First-principles data

[DFT (PBEsol)] Hf2SiGeO8 (space group #65): ΘD (elastic) = 612.1 K, direction-averaged hole mass mh (harmonic mean) = 1.731 m₀
[PET-OMat-S (machine-learned potential)] ScAlN2 (space group #187), point defect Vac(Sc)[0], 48-atom cell, chemical potentials of the pure elements: energy of formation = 8.6 eV
[PBE+D3(BJ)] NbMoSe4 (space group #8), freestanding sheet, 2 ML: average distance from each atom to its closest neighbor = 2.547 Å, thickness excluding van der Waals radii = 9.649 Å, average interlayer spacing = 6.222 Å
[PBEsol+U] TiRuNb2O8 (space group C222) (remark: doubtful): near-Fermi-level density of states (DOS, window half-width ≈ 0.4 eV) = 0.125 states/eV per atom
[r²SCAN+rVV10] GeBiSbTe4 (space group R3m): direction-averaged hole mass mh (harmonic mean) = 0.392 m₀
[DFT (PBEsol)] pentatantalum trisilicide (space group #69), point defect Vac(Ta)[0] (11-fold site), supercell size: 32 atoms: near-Fermi-level density of states (DOS, window half-width ≈ 0.4 eV) = 0.352 states/eV per atom
[DFT (LDA)] Ga3P2As (space group #119): unit cell dimension a = 3.866 Å, c-axis lattice parameter = 16.39 Å
[DFT (LDA)] Si4GeSn3 (space group #8), point defect As(Ge), 1 in every 4 substituted (remark: doubtful: it includes the strain energy of another functional's geometry): substitution energy E_sub = 0.4 eV
[r²SCAN+rVV10] zinc blende boron antimonide, (110) slab, d_slab = 3.7 Å (remark: doubtful: it includes the strain energy of another functional's geometry): surface energy σ = 1.1 J m-2
[DFT (PBEsol)] Sc2S2Se (space group #119): ΔHf = -1.6 eV per atom
[DFT (PBE)] cubic strontium stannate (space group #221), point defect Hf(Sn), 1 in every 8 substituted: substitution energy E_sub = -6.3 eV
[DFT (r2SCAN)] t-zirconia, point defect Sc(Zr), 1 in every 8 substituted: unit cell dimension a = 3.619 Å, c-axis lattice parameter = 5.176 Å, mean dopant-site bond length (CN = 4) = 2.097 Å, relative change in mean atomic volume = -0.065 %
[DFT (LDA)] Cd4STeSe2 (space group #6): average volume per atom = 28 Å³/atom
[DFT (r2SCAN)] cubic indium nitride, point defect C(N), 1 in every 16 substituted: unit cell dimension a = 5.013 Å, mean dopant-site bond length (CN = 4) = 2.173 Å, relative change in mean atomic volume = 0.498 %
[PET-OMAD-S (machine-learned potential)] chalcopyrite CdGeP2 (space group I-42d), Mg substituting for Cd, 1 in 8: substitution energy E_sub = -0.8 eV
[DFT (r2SCAN)] MnCoB2 (space group #26): total magnetic moment per atom = 0.5 μ_B/atom; vs experiment: Co0.5Mn0.5B (alloy, Pnma): saturation moment per atom = 0.4245 μB (VSM)
[DFT (r2SCAN)] Ag (space group Fm-3m), neutral N interstitial, 27-atom cell (remark: doubtful): near-Fermi-level density of states (DOS, window half-width ≈ 0.4 eV) = 0.309 states/eV per atom
[PBE+D3(BJ)] AlB2N3 (space group #119), point defect Ge(Al), 1 in every 5 substituted (remark: doubtful: it includes the strain energy of another functional's geometry): substitution energy E_sub = 5.1 eV
[SevenNet-l3i5 (machine-learned potential)] SnSi7Ge8 (space group #6), point defect Vac(Ge)[0] (site 5 of 8), 32-atom cell, chemical potentials of the pure elements: energy of formation = 1.9 eV
[DFT (PBE)] GeSiO4 (space group #65), (100) slab, d_slab = 12.3 Å: theoretical VBM–CBM gap = 2.4 eV
[DFT (PBE)] MoCoNiCu (space group #119): unit cell dimension a = 3.591 Å, c-axis lattice parameter = 7.516 Å, mass per unit volume = 9.496 g/cc, average distance from each atom to its closest neighbor = 2.539 Å, minimum nearest-neighbour distance = 2.539 Å
[PBE+D3] Ga5P4As (space group #8), (010) slab, d_slab = 7.8 Å: E_vac − E_VBM = 5.3 eV
[SevenNet-0 (machine-learned potential)] ZnCdAl4O8 (space group #38): frequency of the highest optical mode at Γ in the computed cell = 701.1 cm^-1, mixing energy relative to ZnAl2O4 and CdAl2O4 in the Cmcm structure = 4.888 meV/atom
[LAK] LuIn3 (space group #221) (remark: doubtful): near-Fermi-level density of states (DOS, window half-width ≈ 0.4 eV) = 0.346 states/eV per atom